Calculated properties

At the PBEsol level, Cu3Au-type Ni$_{3}$In (ε_[110] = +2%, uniaxial) shows a theoretical electronic band gap of 0.00 eV. As measured, unstrained Ni3In (P63/mmc) has a band gap of 0 eV (a metal, no gap).